Computed values

With WC, we obtain for a neutral Au-on-Cu antisite (Au_Cu) in rhombohedral Cu3AuMg2 (space group R-3m) (under -0.75% of biaxial strain in the (0001) plane ({111} on the underlying cubic axes), 24-atom cell, from the pure elements) (remark: doubtful: it includes the strain energy of another functional's geometry) an E_f of -0.39 eV.

With GGA-PBEsol, we obtain for the (10-10) surface of CoAl (space group R-3m) (4.6 Å film) an electron work function of 4.37 eV.

Calculations on a freestanding sheet of monoclinic InBiSe3 (space group C2/m) (2 layers) with r2SCAN+D3(BJ) yield a CBM depth below vacuum of 5.17 eV.

With PBE+D3(BJ), we obtain for a freestanding sheet of rhombohedral SbScSeTe2 (space group R3m) (1 layer) a formation enthalpy of -0.67 eV/atom.

Calculations on a S substitutional on As (S_As) in tetragonal B2NAs (space group P-4m2) (1 in 8) with PET-OMat-S (machine-learned potential) yield a substitution energy E_sub of -0.59 eV.

In experiments on unstrained MnRbSb (P4/nmm), the ordered moment is 4.22 μB (powder, for Mn, 9.9 K, neutron diffraction). With SCAN, we obtain for tetragonal MnRbSb (space group P4/nmm) (under -1.5% of biaxial strain in the (001) plane (on the ordered crystal's own axes)) a largest on-site spin moment of 4.103 μ_B.

Experimentally, Al3Zr (I4/mmm) has a volume of 17.28 Å³/atom (diffraction). Calculations on D023 Al3Zr (space group I4/mmm) with GGA-PBEsol yield a cell volume per atom of 17.1 Å³/atom.

With PET-OMat-S (machine-learned potential), we obtain for orthorhombic NiCoAs2 (space group Pmma) an isotropic shear modulus μ (Hill approximation) of 56.01 GPa, a Young's modulus E in the Hill approximation of 148.5 GPa, a Hill-averaged Poisson ratio of 0.326, a longitudinal acoustic velocity (polycrystalline average) of 5.242 km/s, a shear sound speed (polycrystalline) of 2.663 km/s and a ΘD (elastic) of 368.1 K.

With GGA-PBE, we obtain for a (010)-cut slab of CaF2 (about 8 Å thick, with H for the outermost F) an out-of-plane distance between the outermost atoms of 6.995 Å and a nearest-neighbor distance between a substituted site and the rest of the film of 2.115 Å.

Calculations on FeCoPt (space group Imm2) with GGA-PBEsol yield a formation enthalpy of -0.07 eV/atom.

Calculations on a (110) slab of gamma-CuTi-type AgZr (7.3 Å film) with GGA-PBEsol yield an electronic DOS in a window of about ±0.2 eV centered on the Fermi energy of 0.937 states/eV per atom.

With LDA, we obtain for a sheet of SnGeSe2 (space group P21/m) (2 layers) a VBM depth below vacuum of 4.70 eV.